We ran GGA-PBEsol on tetragonal Cd2SSn2Te3 (P4/mmm) (in the Pb2Sn2STe3 lattice) and found that its DOS within ~0.2 eV of EF is 0.234 states/eV per atom.
When Sb2InSn (P4/mmm) is calculated with GGA-PBEsol, the wavenumber of the lowest-lying optical phonon at the Brillouin zone centre (negative if imaginary) is 16.74 1/cm.
When K2CaCl4 (I4/mmm) is calculated with PET-MAD-S 1.6+D3(BJ) (machine-learned potential) (remark: without LO-TO splitting), the highest Γ-point phonon frequency is 331 1/cm.
When tetragonal IrTa4 (I4/m) is calculated with HSE, the DOS within ~0.2 eV of EF is 0.446 states/eV per atom.
We ran GGA-PBEsol on In2Al3P4Sb (Imm2) and found that its calculated electronic band gap is 0.94 eV.
When tetragonal MoN4Na2Si (I-4) (+3% isotropic strain within the (001) plane) is calculated with HISS (remark: doubtful), the harmonic mean of the directional hole effective masses is 1.773 m0.
When triclinic C8H14O6S2 (P-1) is calculated with rVV10, the atomic volume is 9.0 A^3/atom. When it is measured, the volume is 9.25 Å³/atom (120 K, diffraction).
When cubic O6PbSnTi2 (Fm-3m) is calculated with SevenNet-l3i5 (machine-learned potential), the atomic volume is 12.4 A^3/atom.
When monoclinic bismuth tungstate (C2/m) is calculated with GGA-PBEsol (remark: doubtful), the electron effective mass is 2.22 m0.
When Ca4Zn2N2BiSb (P4/mmm) (P4/mmm order with 0% unlike pairs) is calculated with PET-OMAD-S (machine-learned potential), the energy difference ΔE with respect to the I4/mmm ordered configuration is -1.263 meV per atom.
When 4H-silver (uniaxial strain ∥ [0001]: -3%) is calculated with SCC-DFTB (tight binding), the DOS within ~0.2 eV of EF is 0.345 states/eV per atom and the mean magnitude of the group velocity on the Fermi surface is 11.37 10⁵ m/s.
When cubic AuCuSb (F-43m) is calculated with optB88-vdW, the C44 is 8.09 GPa, the Poisson's ratio (Voigt–Reuss–Hill average) is 0.474, the longitudinal wave speed cL in a polycrystal is 2.991 km s⁻¹, the isotropic aggregate VS is 0.668 km s⁻¹ and the Debye temperature ΘD from the average sound velocity is 81.49 K.